Calculated properties

| Formula | Symmetry | System | expt. | Theory | Remark | Result |
|---|---|---|---|---|---|---|
| HfZr₅N₆ (100) | C2/m, No. 12 | 20.7 Å thick | - | GGA-PBE | - | surface energy 1.42 J/m² |
| YSc₂N₃ | C2/m, No. 12 | oxygen atom occupying a nitrogen lattice site (O_N) (site 2 of 2), 1-in-15 replacement | - | GGA-PBEsol | doubtful | substitution energy E_sub -3.35 eV |
| LaCuOS (lanthanum copper oxysulfide) | P4/nmm, No. 129 | - | a = 3.996, c = 8.517 Å (powder, X-ray diffraction) | r²SCAN | - | lattice parameter a 3.977 angstrom; unit cell dimension c 8.527 angstrom |
| NdRh₂Si₂ | I4/mmm, No. 139 | - | volume = 16.59 Å³/atom (diffraction) | CHGNet 0.3.0 (machine-learned potential) | - | volume 17.2 Å3/atom |
| VO2 | - | (100) film, about 11 Å thick, with Se for the outermost O | - | r²SCAN | - | total magnetic moment per atom 0.38 μB/atom |
| HgSb₄ | P2₁/c, No. 14 | - | - | GGA-PBE | - | lattice parameter a 6.554 angstrom; b 5.520 angstrom; unit cell dimension c 9.654 angstrom; crystallographic density Dx 6.621 g cm⁻³; average nearest-neighbor distance ⟨dNN⟩ 2.840 angstrom; β angle of the conventional unit cell 99.03 degrees |
| Al₃BiAsSb (11-20) | P3m1, No. 156 | 4.3 Å thick | - | r²SCAN | - | conduction band minimum below the vacuum level 3.56 eV |
| Al2NP | P3m1 | C substituting for N (site 1 of 3), 1 in 9 | - | LDA | - | substitution energy E_sub 3.09 eV |